Calculated properties

## Ba2CuO3 (space group No. 71), (100) face, slab thickness = 7.6 Å
GGA-PBEsol results
surface energy: 1.01 J/m^2

## delafossite PtCoO2, (11-20) face, slab thickness = 4.2 Å
GGA-PBEsol results
workfunction: 4.79 eV

## Rb2NiO2 (space group No. 139)
GGA-PBE results
total magnetic moment per atom: 0.40 μB/atom

## WMoCuAl5 (space group No. 123), neutral Cu antisite on the Mo site (CuMo), 32-atom cell, μi = μi(pure element)
PET-OMAD-S (machine-learned potential) results
defect formation enthalpy ΔHf: 0.78 eV

## FeCoNi (space group No. 12), (100) face, slab thickness = 18.1 Å
MEAM (force field) results
surface energy: 1.83 J/m^2

## LiIO3 (space group No. 143), substitutional W on the I site (WI), substituted fraction x = 1/6
r²SCANh results
theoretical width of the largest electronic gap close to EF: 4.001 eV
theoretical highest occupied to lowest unoccupied eigenvalue gap: 0.000 eV
total spin magnetic moment of the cell: 1 μ_B
maximum local spin moment: 0.263 μ_B
experiment: undoped LiIO3 (P63): band gap = 4.0 eV (room-temperature experimental gap)

## PdAuSn8 (space group No. 21), (010) face, slab thickness = 11.6 Å
PET-OMAD-S (machine-learned potential) results
surface energy: 0.39 J/m^2

## TaW (space group No. 65), (010) face, slab thickness = 6.9 Å
GGA-PBEsol results
workfunction: 4.90 eV

## wolframite-type ZnWO4, (001) face, slab thickness = 7.4 Å
HSE06@PBE results
theoretical energy gap: 3.89 eV

## Y2TaNbO8 (space group No. 5), neutral missing Nb atom (VNb), 48-atom cell, μi = μi(pure element)
GGA-PBE results
remark: doubtful: it includes the strain energy of another functional's geometry
defect formation enthalpy ΔHf: 16.03 eV

## Ca2CuO2Br2 (space group No. 139), nanosheet, 1 ML
PBE+D3(BJ) results
workfunction: 5.46 eV

## ordered Ge0.5Si2.5N4 (space group No. 6), neutral missing N atom (VN) (site 2 of 8), supercell of 28 atoms
GGA-PBEsol results
remark: doubtful: the moment doesn't fit the electron count, so bands are partly filled on this k-mesh
theoretical width of the largest electronic gap close to EF: 1.211 eV
theoretical highest occupied to lowest unoccupied eigenvalue gap: 0.000 eV

## alpha-WSi2, neutral W antisite on the Si site (WSi), -0.5% biaxial (001) strain, 27-atom supercell, W-rich conditions
GGA-PBEsol results
defect formation enthalpy ΔHf: 3.48 eV

## SnSiS2Se2, nanosheet
HSE06 results
theoretical energy gap: 0.86 eV

## omega-Zr (space group No. 191), (0001) face, slab thickness = 8.4 Å
EAM (force field) results
surface energy: 1.68 J/m^2
experiment: Zr (α (hcp), P63/mmc): mean surface energy = 1.9 J/m²

## Fe2PtNi9 (space group No. 164), (0001) face, slab thickness = 18.6 Å
r²SCAN results
DOS near EF (about ±0.2 eV): 0.701 states/eV per atom
spin polarization ratio near the Fermi energy: -60.66 %
maximum local spin moment: 3.344 μ_B